DFT results

Measurements on MgF2 (P42/mnm) at ambient pressure find a volume of 10.73 Å³/atom (diffraction). We ran PET-MAD-S 1.6 (machine-learned potential) on rutile magnesium fluoride [P42/mnm] (at 2.5 GPa) and found that its volume is 11 Å³/atom.
Measurements on Nb (Im-3m) find a volume of 17.98 Å³/atom (diffraction). When cubic niobium metal [Im-3m] is calculated with DFT (PBE), the volume is 18 Å³/atom.